compound	space group	case	method	result	lab value
CaAgSb	Pnma	-	r2SCAN	density 5.98 g/cm³; energy above competing phases 7 meV/atom	-
Br2 Cl2 Rb2 Sn1	No. 139	-	r2SCAN	electronic permittivity 3.84	-
Bi1 Cl1 Pt1	No. 129	-	r2SCAN+rVV10	net moment 0.00 μB/atom	-
Ba2 Na2 O3	No. 199	-	r2SCAN	volume 19.6 Å³/atom	-
In1 Pb3 Te4	No. 221	-	r2SCAN+rVV10	net moment 0.00 μB/atom	-
zinc blende gallium nitride	No. 216	-	r2SCAN	calculated band gap 2.17 eV	band gap = 3.23 eV (cubic, 300 K)
Na1 O9 Rb2 Ta3	No. 38	non-spin-polarized	r2SCAN	energy of formation -2.85 eV/atom	-
Ca1 Cd2 Ge2	No. 139	-	r2SCAN	volume 22.9 Å³/atom	-
Hg3PoF6	R-3	-	optB86b-vdW	calculated band gap 2.06 eV	-
P2 S6 Sn1	No. 146	-	HSE06	calculated band gap 2.16 eV	band gap = 2.3 eV (layered rhombohedral R3, single crystal, UV-Vis-NIR transmission)
Na1 O8 S2 Sc1	No. 143	-	r2SCAN, of the electrons alone, at long wavelengths	birefringence 0.064; refractive index 1.550	Na1 O8 S2 Sc1 (β): refractive index = 1.565 (single crystal, at 589 nm, least principal value)
Cl2 Lu2 Sb1	No. 164	-	r2SCAN+rVV10, from the optical spectrum	plasma energy of the free electrons 3.38 eV	-
rubidium hexahydroxostannate (Rb2Sn(OH)6)	No. 148	-	r2SCAN+rVV10	net moment 0.00 μB/atom	-
beta-boron oxide	-	-	HSE06	calculated least direct gap 10.89 eV	-
Ag5 Yb1	No. 216	-	PBEsol	mean linear thermal expansion at 300 K in the full quasi-harmonic approximation by PBEsol 22.1 10⁻⁶/K; share of the other modes' expansion at 300 K that stiffening modes cancel, by PBEsol 0.0 %; product of the bulk modulus at 0 K and the squared mean linear expansion at 300 K by PBEsol 31.7 J/(m³ K²)	-
Cl2 In1 Tl1	No. 38	-	r2SCAN+rVV10	net moment 0.00 μB/atom	-
chromium(II) chloride (CrCl2)	No. 58	-	r2SCAN+rVV10	density-of-states mass of the electrons 15.62 mₑ; electron mass in the lightest direction 1.37 mₑ; electrons' distance to the next band at their edge 0.04 eV; density-of-states mass of the holes 12.93 mₑ; hole mass in the lightest direction 6.79 mₑ; hole mass in the heaviest direction 18.86 mₑ	-
Zr4O2N3F3	P1	-	r2SCAN+D4	volume 12.3 Å³/atom	-
B1 Li1 Te2	No. 122	-	G0W0 from r2SCAN (with r2SCAN's spin-orbit coupling added)	calculated least direct gap by G0W0 with spin-orbit coupling 2.15 eV; calculated excess of the least direct gap over the band gap by G0W0 with spin-orbit coupling 0.00 eV	-
B4 P3 Si1	No. 215	-	r2SCAN	density 2.86 g/cm³; energy above competing phases 158 meV/atom; cohesive energy 5.19 eV/atom; states at Fermi level 0.27 per eV per atom	-
LiOsP	P4/nmm	-	r2SCAN	energy of formation -0.55 eV/atom	-
K1 Li1 S2 Zn1	No. 119	-	r2SCAN	density 2.84 g/cm³; energy above competing phases -30 meV/atom; cohesive energy 3.28 eV/atom	-
Cl1 Ge1 I1	No. 62	-	r2SCAN+rVV10	net moment 0.00 μB/atom	-
Cs2 O3 Sn2	No. 199	-	r2SCAN+rVV10	mean electron mass 0.97 m_e	-
LaCuPO	P4/nmm	-	r2SCAN	root-mean-square Fermi velocity 4.60 10⁵ m/s; ratio of the middle to the lowest plasma frequency 6.4	-
W3Pt	P21/m	-	r2SCAN	volume 15.6 Å³/atom	-
H1 Na3 S1	No. 167	-	rev-vdW-DF2	net moment 0.00 μB/atom	-
H1 Ni2	No. 160	-	r2SCAN	net moment 0.00 μB/atom	-
Na2 O1 Sb2 Ti2	No. 139	-	r2SCAN	energy of formation -1.26 eV/atom	-
KIr2Te2	I4/mmm	-	r2SCAN+rVV10	density 9.90 g/cm³; energy above competing phases 453 meV/atom; cohesive energy 4.30 eV/atom; states at Fermi level 0.44 per eV per atom	-
Li2SrGeS4	I-42m	-	HSE06	calculated least direct gap 3.12 eV	band gap = 3.75 eV (powder, optical absorption edge)
antimony trisulfide (Sb2S3)	No. 43	-	r2SCAN	calculated band gap 2.04 eV	Sb2S3 (orthorhombic, Pnma): band gap = 1.72 eV (298 K, direct)